Formula & Space group & System & measured & Functional & Remark & Result \\
\hline
GaHf2 & I4/mcm & - & volume = 19.74 Å³/atom (diffraction) & SevenNet-l3i5 (machine-learned potential) & - & cell volume per atom 19.9 Å3/atom \\
wurtzite SiGe & - & (10-10) slab, H-terminated 13.5 Å slab & - & r²SCAN & - & surface energy γ relative to the bulk crystal and gas-phase H2 0.222 J/m2 \\
ZnSiN2 & R3m & - & - & PET-OMAD-S (machine-learned potential) & without LO-TO splitting & highest optical phonon frequency at Γ 1009 cm^-1 \\
LiNaN2O6 & R-3 & - & - & MACE-MPA-0+D3(BJ) (machine-learned potential) & - & cell volume per atom 11.2 Å3/atom \\
SnSiGe2 & I-42d & (110) surface, 4.2 Å film, hydrogen-capped & - & HSE06@PBE & - & calculated VBM–CBM gap 2.43 eV \\
4H-silicon carbide & - & neutral C vacancy (V(C)) (site 1 of 2), 72-atom cell, Si-rich growth conditions & - & SevenNet-l3i5 (machine-learned potential) & - & defect formation energy 2.17 eV \\
HfWC & P3m1 & (11-20) surface, 4.6 Å film & - & r²SCAN & - & nearest-neighbor distance averaged over all atoms 2.098 Å; extent of the slab's atomic coordinates along the surface normal 3.155 Å; minimum interatomic distance 2.018 Å \\
ZnMgSSe & P3m1 & (11-20) slab, 8.1 Å thick film & - & r²SCAN & - & E_vac − E_VBM 6.40 eV \\
Ni2PtFe & P-6m2 & - & - & SevenNet-l3i5 (machine-learned potential) & - & cell volume per atom 12.6 Å3/atom \\
SrCl2 & Pnnm & - & SrCl2 (Fm-3m): formation enthalpy = -828.4 kJ/mol (298 K) & PBE & doubtful: it includes the strain energy of another functional's geometry & heat of formation -2.51 eV/atom \\
Si4GeC3 & P-43m & Al incorporated on the Si sublattice (Al(Si)), 1 in every 16 substituted & - & PET-OMat-S (machine-learned potential) & - & substitutional energy 0.18 eV \\
ScLaSi & I4/mmm & (100) slab, 8.7 Å thick film & - & WC & - & electron work function 2.13 eV \\
HfTi2CN2 & Imm2 & (010) slab, 8.7 Å thick film & - & RPBE & - & electron work function 2.64 eV \\
ZnMnF4 & Cmmm & neutral Mn vacancy (V(Mn)), simulation box of 24 atoms & - & PBE & - & M_tot per cell 13 μB \\
WSSe & P-6m2 & neutral W vacancy (V(W)) (next to 6 S), simulation box of 24 atoms & - & r2SCAN+rVV10 & doubtful: the moment doesn't fit the electron count, so bands are partly filled on this k-mesh & M_tot per cell 1.438 μB; maximum site-projected spin moment 0.112 μB \\
InCu7O4 & C2/m & neutral Cu vacancy (site 4 of 4), 24-atom cell, from the pure elements & - & PBEsol & - & defect formation energy 0.39 eV \\